Calculated properties

1. TaIr2RuSi2 (I4mm): DFT-PBEsol volume 13.6 Å³/atom
2. In2Ga3AsSb4 (R3m), (11-20) slab, 4.4 Å film: DFT-HSE06 ionization potential 5.27 eV
3. Mo2STe3 (P3m1): MN15 (remark: doubtful: the step to a band edge, which was taken from another method's bands, may not hold here) calculated widest gap near the Fermi level 2.034 eV, calculated gap between filled and empty levels 2.034 eV
4. RbCuCl3 (I4/mmm): DFT-r2SCAN lattice constant a 6.865 Å, lattice constant c 10.28 Å
5. Ba2SrWO6 (C2/m), (010) slab, 12.0 Å film: DFT (LDA) electron affinity 2.44 eV
6. VNi3 (Pmmn), (100) surface, 8.1 Å film: DFT-HSE06 work function 4.84 eV
7. Mg6Zn2SeS5Te2 (Fmm2): DFT-HSE06 energy of mixing from Mg3ZnSe3Te and Mg3ZnS3Te in the Pmm2 structure 5.087 meV/atom
8. ErMn2Ge2 (I4/mmm), (100) slab, 3.9 Å film: DFT-PBEsol density of states within about 0.2 eV of the Fermi level 1.811 states/eV per atom, spin polarisation near the Fermi level -71.71 %, largest spin moment on one atom 2.798 μB
9. Al3NAsSb (Cm): DFT-PBEsol density of states within about 0.4 eV of the Fermi level 0.213 states/eV per atom
10. K2PtH4 (P42/mnm), (100) slab, 11.1 Å film: DFT-PBEsol calculated band gap 3.11 eV
11. TiMo6Al (C2/m), neutral V_Mo center (next to 3 Al, 10 Mo and 1 Ti), 24-atom cell, from the pure elements: DFT-PBEsol formation energy 3.06 eV
12. NbRu2NiAl2 (Amm2), (010) slab, 4.2 Å film: PET-OMat-S (machine-learned potential) surface energy 1.98 J/m2
13. Hf4TaSe10 (C2/m), neutral Cu interstitial, 30-atom cell: rVV10 (remark: doubtful: the cells may differ in a second way, such as a distortion that only some of them made, so their differences needn't come from the stated change) density of states within about 0.4 eV of the Fermi level 0.269 states/eV per atom
14. CdHgZn8Se6Te4 (C2): DFT-HSE06 mean distance from Cd to its 4 nearest neighbours 2.721 Å, mean distance from Hg to its 4 nearest neighbours 2.733 Å
15. NbWTi2O8 (Cmm2), neutral Nb-on-Ti antisite (site 2 of 2), 24-atom cell: DFT-HSE06 density of states within about 0.4 eV of the Fermi level 0.241 states/eV per atom
16. Ti4SnC2Se (P-6m2), neutral Ti-on-Sn antisite, 32-atom cell, from the pure elements: MACE-MPA-0 (machine-learned potential) formation energy 1.02 eV
17. HfTaS3Se, Fe_Ta center in a sheet, 1 in 6: DFT-PBEsol (remark: doubtful) work function 5.28 eV
18. Ir8Cu (I4/mmm), (110) slab, 11.4 Å film: BLYP (remark: doubtful: it includes the strain energy of another functional's geometry) surface energy 1.88 J/m2
19. TiCu2Al (Fm-3m), Re_Cu center, 6.25% Re: DFT-HSE06 density of states within about 0.4 eV of the Fermi level 0.316 states/eV per atom
20. Y5Ge2O12 (C2/m), Ti_Y center (site 2 of 3), 1 in 10: DFT-r2SCAN (remark: doubtful) density of states within about 0.4 eV of the Fermi level 0.454 states/eV per atom, net spin moment of the cell 0.977 μB
21. Y4PdGa12 (Im-3m), Sc_Y center, 12.5% Sc: r2SCAN+D3(BJ) (remark: doubtful) density of states within about 0.4 eV of the Fermi level 0.229 states/eV per atom
22. AuSb2F12 (P-1): rVV10 lattice constant a 5.144 Å, lattice constant b 5.438 Å, lattice constant c 8.746 Å [expt.: a = 5.3, b = 5.438, c = 8.768 Å (on the paper's own axes)]
23. K3NaFe2O8 (P-3m1): DD-RSH-CAM calculated widest gap near the Fermi level 4.857 eV, calculated gap between filled and empty levels 4.857 eV, largest spin moment on one atom 3.086 μB
24. Ba3CaF8 (I4/mmm), neutral V_F center, 24-atom cell, from the pure elements: DFT-r2SCAN formation energy 6.77 eV